DFT results

Crystal	Space group	Case	measured	Method	Remark	Average volume per atom [Å^3/atom]
Cu2HfP2	P-3m1	-	-	LAK	-	16
AgAuCuZn	Pmmm	-	-	SevenNet-l3i5 (machine-learned potential)	-	16
SeO2	Fdd2	-	SeO2 (P42/mbc): volume = 14.75 Å³/atom (286 K, diffraction)	TM	-	13
SnGeS4	I-4	+1.5% biaxial strain in the (100) plane	-	LDA	-	24
Sc2TiInN	P4/mmm	-	-	r2SCAN	-	17
Rb2H2Te	C2/c	-	-	mBEEF	-	32
HfPbSi2CGe3	Cm	-	-	r2SCAN	-	21
Ca2CuPtN	P4/mmm	-	-	mBEEF	-	18
Ni6GeSi2	P-6	-	-	SevenNet-l3i5 (machine-learned potential)	doubtful: it relaxed to a cell whose proportions differ from the given one's by over 8%	12
MgZnSnO4	Imma	-	-	PET-OMat-S+D3(BJ) (machine-learned potential)	-	12
ZnPInS4	Imma	-	-	PET-MAD-S 1.6+D3(BJ) (machine-learned potential)	-	20
Ta2Ti3C2N3	P-6m2	-	-	PBEsol	-	10
ScAuGaAl4	P4/mmm	-	-	OFR2	-	18
AlGaSb2	P-4m2	-	-	r2SCAN	-	29
Rb2NaZnF6	Fm-3m	-	-	WC	-	15
Pt3IrSi2	P-4m2	-	-	HSE12s	-	15
In4SbP3	Pm-3m	-	-	LAK	-	24
MgZr3	P6_3/mmc	-	-	PBEsol	-	22
ZrSnSe4	C2/m	-	-	rVV10	-	27
Mg2Ir3Sb	P-3m1	-	-	PET-MAD-S 1.6 (machine-learned potential)	-	15
SrCuAgTe2	I-4m2	-	-	PBEsol	-	25
CaCd2Zn2Te5	R3m	-0.75% strain applied along the [0001] axis	-	PET-MAD-S 1.6 (machine-learned potential)	-	34
MoN2F4	P-1	+1.6% strain applied along the [100] axis	-	r2SCAN+rVV10	-	16
LaPtSn	P-6m2	biaxially strained by -3.6% in the (11-20) plane	unstrained LaPtSn (Pnma): volume = 23.63 Å³/atom (diffraction)	r2SCAN	-	24
Ga5P4Bi	R3m	-	-	LDA	-	22
CdZn3TeSe3	Pm	-	-	HISS	-	25
Ta3RhPt2	P4/mmm	-	-	PET-OMat-S (machine-learned potential)	-	16
Ag2CuGeTe4	I-42m	-	-	BEEF-vdW	-	31
YTiSi	P4/nmm	-	-	MACE-MPA-0 (machine-learned potential)	-	20
Ga2AsSb	Pmm2	-	-	r2SCAN	-	26
Pd2Si	P-62m	-	volume = 13.94 Å³/atom (diffraction)	PET-OMat-S (machine-learned potential)	-	14
CoIn4	I4/mmm	-	-	AM05	-	22